NH4Br phase IV: calculated and measured properties

Volume. Calculations give 10.34 Å³/atom with DFT-PBEsol, 9.726 Å³/atom with DFT (LDA), 10.45 Å³/atom with PBE+D3, 10.68 Å³/atom with r2SCAN+D4, 11.05 Å³/atom with PET-OMat-S (machine-learned potential), 9.978 Å³/atom with PET-OMAD-S+D3(BJ) (machine-learned potential), 10.75 Å³/atom with DFT (r2SCAN), 10.65 Å³/atom with optB86b-vdW, 11.81 Å³/atom with revPBE, 10.71 Å³/atom with rev-vdW-DF2 and 10.55 Å³/atom with r2SCAN+rVV10. In the lab it is 10.67 Å³/atom (diffraction).

Lattice constant a. Calculations give 4.01 Å with DFT (r2SCAN) and 3.959 Å with DFT-PBEsol. Experiment gives 4 Å (diffraction).